Computed values

Q: What does bond-order (force field) give for Cd3 Se1 Te2 in I-4m2 (+1.6% biaxial strain in the (001) plane, other dimensions held)?
A: The energy relative to the unstrained cell is 4.554 meV/atom and the mean in-plane stress, positive in tension is 1.390 GPa.

Q: What does PBE give for zinc-blende gallium monoarsenide (-1.5% biaxial strain in the (001) plane)?
A: The density is 5.152 g/cm³, the mean distance to the nearest neighbour is 2.474 Å, the shortest distance from As to its first shell of neighbours is 2.474 Å, the longest distance from As to its first shell of neighbours is 2.474 Å and the strain normal to the (001) plane is 1.252 %.
When unstrained GaAs (F-43m) is measured, the density is 5.34 g/cm³ (single crystal).

Task: estimate the PBE0@PBE result for Cd1 S4 Zn3 in P3m1.
Answer: calculated band gap 3.36 eV
Experiment gives Cd0.25Zn0.75S (alloy, P63mc) a band gap of 3.2 eV (film, optical absorption).

Q: What does PBE give for Al1 Au1 Cu2 in Fm-3m (at 7.5 GPa) (remark: without LO-TO splitting)?
A: The highest zone-center phonon frequency is 249 cm⁻¹.